At the DFT-LDA level, CrMoN2 [Cm] ((100) in-plane biaxial strain of +1.2%) shows a calculated bandgap of 0.00 eV.

At the GW (G0W0 from PBE) level, HfO2 [P42/nmc] shows a calculated bandgap of 6.16 eV. In the lab, HfO2 (phase not stated) shows a band gap of 5.8 eV (approximate).

At the GGA-PBE level, Ba2YNbO6 [Fm-3m] (-0.75% biaxial strain in the (001) plane) shows a calculated bandgap of 3.00 eV. In the lab, unstrained Ba2YNbO6 (Fm-3m) shows a band gap of 3.8 eV (powder, diffuse reflectance).

According to GGA-PBEsol, TiVCN [P4/mmm] (keeping the TiNbCN lattice) has a calculated bandgap of 0.00 eV.

At the GGA-PBE level, MnFe2Si [R-3m] ((11-20) in-plane biaxial strain of -1%) (remark: doubtful) shows a calculated bandgap of 0.00 eV.

At the rev-vdW-DF2 level, ReMoO6 [P4/mmm] (uniaxial strain ε = -1% along [100]) shows a calculated bandgap of 0.00 eV.

According to HSE06@PBE, LaYO3 [P3m1] ((10-10) in-plane biaxial strain of +3%) has a calculated bandgap of 5.93 eV.

According to HSE06@PBE, AlIn2Ga3N6 [Cm] (+0.5% uniaxial strain along [100]) has a calculated bandgap of 2.04 eV.